[PET-OMat-S (machine-learned potential)] IrPS [P213]: cell volume per atom = 15.4 Å³ per atom
[r²SCAN] Ga2SiSe [I-42d, tetragonal], +0.5% (100) biaxial strain: cell volume per atom = 23.3 Å³ per atom
[GGA-PBEsol] InBa2O3Br [P4/nmm, tetragonal]: cell volume per atom = 19.7 Å³ per atom
[OFR2] W3Fe intermetallic [Fm-3m, cubic] (remark: not the ground state): cell volume per atom = 14.7 Å³ per atom
[HSE] Nb3CN2 [Amm2, orthorhombic]: cell volume per atom = 11.5 Å³ per atom
[HSE] scandium zirconium nitride Sc2ZrN3 [I4/mmm, tetragonal]: cell volume per atom = 11.5 Å³ per atom
[AM05] lithium yttrium platinum silicide LiYPtSi [F-43m, cubic]: cell volume per atom = 16.3 Å³ per atom
[r²SCAN+D3(BJ)] Cu2TeI6 [R-3, rhombohedral]: cell volume per atom = 35.3 Å³ per atom
[r²SCAN] VW intermetallic [Fd-3m, cubic]: cell volume per atom = 14.6 Å³ per atom
[BEEF-vdW] InGaAl3As5 [Imm2]: cell volume per atom = 25.0 Å³ per atom
[r²SCAN] InGa3P3Bi [R3m, rhombohedral]: cell volume per atom = 24.3 Å³ per atom
[revPBE0] scandium indium nitride ScIn4N5 [I-4m2, tetragonal]: cell volume per atom = 15.4 Å³ per atom
[r²SCAN] Zn4S2SeTe [I-4, tetragonal]: cell volume per atom = 22.4 Å³ per atom
[GGA-PBEsol] fluorite calcium difluoride: cell volume per atom = 13.3 Å³ per atom [observed: volume 13.50 Å³/atom (100 K, diffraction)]
[GGA-PBEsol] Fe8In intermetallic [I4/mmm, tetragonal]: cell volume per atom = 12.0 Å³ per atom
[r²SCAN0] Al2GaB2Sb5 [R3m, rhombohedral], ε_[0001] = -0.5%, uniaxial: cell volume per atom = 24.1 Å³ per atom